Calculated properties

When unstrained MgGeO3 (Pbca) is measured, the optical gap is 5.68 eV (polycrystal, 295 K, diffuse reflectance). Calculations on MgGeO3 (space group R32) (+2.4% biaxial strain in the (0001) plane, other dimensions held) with DFT-PBEsol yield a computed band gap of 2.52 eV. When unstrained VInO4 (Cmcm) is measured, the highest zone-centre phonon is 918 cm⁻¹ (Raman). With DFT-PBEsol, we obtain for VInO4 (space group I4_1/amd, tetragonal) (keeping the LuVO4 lattice) (remark: without LO-TO splitting) a top optical phonon of 869 cm⁻¹. With PW91, we obtain for SnSiO4 (space group Cmmm, orthorhombic) (ε_biax = -1.5% in the (010) plane) an energy relative to the unstrained cell of 10.14 meV/atom and a mean in-plane stress, positive in tension of -10.70 GPa. With vdW-DF-C09, we obtain for Fe2Co2N (space group P4/mmm) a net moment of 1.55 μB per atom. Calculations on Ti2SrBaO6 (space group Amm2, orthorhombic) (ε_biax = -2.4% in the (001) plane) with DFT-r2SCAN yield a lowest optical phonon at the zone centre (negative if imaginary) of 106.4 cm⁻¹. Calculations on SnInCu (space group Cm, monoclinic) with DFT (LDA) yield a mean distance from the Cu site to its 8 nearest neighbours of 2.708 Å. Calculations on NbHfSr2O6 (space group P4/mmm, tetragonal) (at 5 GPa) with DFT-r2SCAN yield a density of states within about 0.2 eV of the Fermi level of 0.226 states/eV per atom. Calculations on Mg2PCl (space group R3m, rhombohedral) with DFT-PBEsol yield a computed band gap of 0.19 eV. Calculations on ZnCdBr4 (space group P2/m, monoclinic) with GLLB-SC (remark: doubtful) yield a hole mass (harmonic mean over directions) of 1.250 m_e. Calculations on AlInZnO4 (space group Imma, orthorhombic) (uniaxial strain ∥ [010]: -4.5%) with DFT-r2SCAN yield a lattice constant a of 5.926 Å, a lattice constant b of 5.845 Å, a lattice constant c of 8.764 Å, a density of 5.933 g/cm³, a mean distance to the nearest neighbour of 1.965 Å and a shortest distance from O to its first shell of neighbours of 1.911 Å. With DFT-PBEsol, we obtain for In3BP4 (space group P-43m) a mean electron mass of 0.27 electron masses. With SevenNet-l3i5 (machine-learned potential), we obtain for AgBiO2 (space group R-3m, rhombohedral) an elastic constant C44 of 7.92 GPa and a Poisson's ratio (Hill average) of 0.410.